{"compound": "Ga2AlNP2", "space_group": "Imm2", "system": "-3% (001) biaxial strain", "method": "DFT-HSE06", "computed energy band gap [eV]": 0.88}
{"compound": "WRuIrRh", "space_group": "F222", "method": "DFT-PBEsol", "electronic density of states near the Fermi level (within about 0.4 eV) [states/eV per atom]": 0.779, "highest Gamma-point phonon wavenumber of the calculated cell [cm-1]": 231.4}
{"compound": "BaAlSb2O8", "space_group": "P-3m1", "method": "DFT-r2SCAN", "remark": "without LO-TO splitting", "highest Γ-point phonon frequency [cm-1]": 877}
{"compound": "InGa3Al3Sb7", "space_group": "R3m", "method": "DFT-r2SCAN", "softest optical mode frequency at q = 0 (negative if unstable) [cm-1]": 26.35, "c-axis lattice thermal conductivity at 300 K [W/m-K]": 10.84}
{"compound": "Rb2AuCuTe2", "space_group": "C2/m", "method": "DFT-r2SCAN", "remark": "without LO-TO splitting", "highest Γ-point phonon frequency [cm-1]": 266}
{"compound": "HfVI6", "space_group": "C2/m", "system": "-0.75% (0001) biaxial strain", "method": "r2SCAN+D3(BJ)", "total magnetic moment per atom [μB/atom]": 0.00}
{"compound": "MgGa2Te4", "space_group": "I-4", "method": "DFT-r2SCAN", "formation energy from the elements [eV atom⁻¹]": -0.60}
{"compound": "PtNiSi", "space_group": "P3m1", "system": "under uniaxial strain of +3.6% in the [1-100] direction", "method": "WC", "electronic density of states near the Fermi level (within about 0.2 eV) [states/eV per atom]": 0.407}
{"compound": "wurtzite AlAs", "space_group": "P63mc", "method": "r2SCAN+D3(BJ)", "remark": "doubtful: it includes the strain energy of another functional's geometry", "ΔE relative to the ZB phase [meV/atom]": 6.87}
{"compound": "Pb3SnSeTe3", "space_group": "P4/mmm", "system": "+1% biaxial strain in the (001) plane", "method": "optB88-vdW", "V/N [A^3/atom]": 35.3}
{"compound": "SrMgO2", "space_group": "P3121", "method": "rigid-ion Morse (force field)", "V/N [A^3/atom]": 15.8}
{"compound": "Re3S5Te", "space_group": "Cm", "method": "rev-vdW-DF2", "remark": "doubtful: it includes the strain energy of another functional's geometry", "formation energy from the elements [eV atom⁻¹]": -0.34}
{"compound": "Rh3Al2In", "space_group": "P4/mmm", "method": "PET-OMat-S (machine-learned potential)", "formation energy from the elements [eV atom⁻¹]": -0.84}
{"compound": "K2PtS2", "space_group": "Cmc21", "method": "evGW0@r2SCAN", "computed min. direct gap [eV]": 3.471}
{"compound": "Rb2H2Se", "space_group": "C2/c", "method": "DFT (LDA)", "remark": "without LO-TO splitting", "highest Γ-point phonon frequency [cm-1]": 3731}
{"compound": "Sn2ReMoS8", "space_group": "P3m1", "method": "optB88-vdW", "electronic density of states near the Fermi level (within about 0.4 eV) [states/eV per atom]": 0.251}
{"compound": "AlNb2GaSb2", "space_group": "P-4m2", "method": "DFT-PBEsol", "softest optical mode frequency at q = 0 (negative if unstable) [cm-1]": 100.1}
{"compound": "InAuNiSn", "space_group": "P3m1", "system": "+1.5% (11-20) biaxial strain", "method": "optB88-vdW", "electronic density of states near the Fermi level (within about 0.2 eV) [states/eV per atom]": 0.578, "avg. Fermi velocity v_F [10⁵ m/s]": 6.833, "average in-plane stress (tensile positive) [GPa]": 1.490}
{"compound": "Cd2Zn2S3Se", "space_group": "P3m1", "method": "DFT-HSE06", "computed min. direct gap [eV]": 1.843}
{"compound": "InAlS2", "space_group": "C2", "method": "DFT-PBEsol", "bulk modulus K [GPa]": 9}
{"compound": "BN", "space_group": "Fmm2", "method": "rVV10", "remark": "without LO-TO splitting", "highest Γ-point phonon frequency [cm-1]": 1323, "measured": "BN (hexagonal, AA' stacking, P63/mmc): highest zone-centre phonon 1366 cm⁻¹ (Raman spectroscopy)"}
{"compound": "MgAg2SnS4", "space_group": "P-42m", "method": "rVV10", "computed energy band gap [eV]": 0.29}
{"compound": "Al5Bi2AsSb2", "space_group": "R3m", "method": "r2SCAN0", "computed energy band gap [eV]": 1.41}
{"compound": "W3Hg", "space_group": "Pm-3n", "method": "DFT-HSE06", "remark": "without LO-TO splitting", "highest Γ-point phonon frequency [cm-1]": 187}